crystal & symmetry & case & experiment & method & remark & E_vac − E_VBM [eV] \\
\hline
In5N2P3 (11-20) & R3m & 7.8 Å thin film & - & DFT (PBEsol) & - & 5.25 \\
AlBNP (11-20) & P3m1 & 9.5 Å thin film & - & rev-vdW-DF2 & - & 5.33 \\
tetragonal SrHfO3 (100) & - & 11.4 Å thin film & - & DFT (PBE) & - & 6.07 \\
GeO2 & - & (0001) slab, with a thickness of about 10 Å & - & DFT (PBEsol) & - & 8.29 \\
wurtzite MgTe (10-10) & - & 8.0 Å thin film & - & DFT (PBE) & - & 5.83 \\
Ge & Ia-3 & (110) surface, 7.5 Å film, hydrogen-capped & - & DFT (PBE) & - & 4.52 \\
BAs & P3m1 & two-dimensional (2D) nanosheet, 1L nanosheet & - & DFT-LDA & - & 5.05 \\
BN & P-6m2 & two-dimensional (2D) nanosheet, 3-layer slab & - & DFT-LDA & - & 6.03 \\
ordered GeSe0.5Te0.5 (010) & Cm & 6.1 Å thin film & - & r2SCAN meta-GGA & - & 5.22 \\
Ba2Si (111) & Fm-3m & 9.3 Å thin film & - & HSE06 hybrid DFT & - & 2.22 \\
wurtzite CdTe (10-10) & P6_3mc & 4.0 Å thin film & CdTe (F-43m): ionisation energy = 5.8 eV & DFT-LDA & - & 5.52 \\
AlN & - & (001) slab, with a thickness of about 8 Å & - & r2SCAN meta-GGA & - & 4.96 \\
B1 PbTe (001) & - & 6.4 Å thin film & PbTe (Fm-3m): ionisation energy = 5 eV (sum of gap and electron affinity) & WC & - & 4.45 \\
zinc-blende InP (110) & - & 12.6 Å thin film & ionisation energy = 5.77 eV (single crystal, (110) face, 1x1 surface) & PBEsol+D3(BJ) & - & 5.21 \\
MgZnO2 & P3m1 & (11-20) surface, 9.9 Å film & - & HSE06+D3(BJ) & - & 6.90 \\
ordered ZnSe0.5Te0.5 (11-20) & R3m & 6.3 Å thin film & - & DFT-LDA & - & 5.47 \\
ordered GaTe0.5Se0.5 & - & two-dimensional (2D) nanosheet & - & DFT-LDA & doubtful & 5.53 \\
AuCuO4F2 & C2 & sheet, 1 layer & - & PBE+D3 & - & 6.59 \\
pyrite-type PtP2 & Pa-3 & (001) surface, 11.4 Å film & - & HSE06@PBE & doubtful: the step to a band edge, which was taken from another method's bands, may not hold here & 5.64 \\
ZrS2 & P21/c & (001) surface, 15.6 Å film & ZrS2 (P-3m1): ionisation energy = 6.9 eV (single crystal, (001) face, photoemission threshold) & DFT (PBE) & - & 5.41 \\
InSb3Te6 & - & sheet & - & PBE+D3 & doubtful & 4.81 \\
Sn2SeTe & R-3m & (11-20) surface, 8.8 Å film & - & HSE03 & - & 4.81 \\
2H-LiNbS2 (11-20) & - & 6.7 Å thin film & - & DFT (PBEsol) & - & 4.02 \\
Sc2AlN3 (100) & C2/m & 13.8 Å thin film & - & DFT (PBEsol) & - & 4.11 \\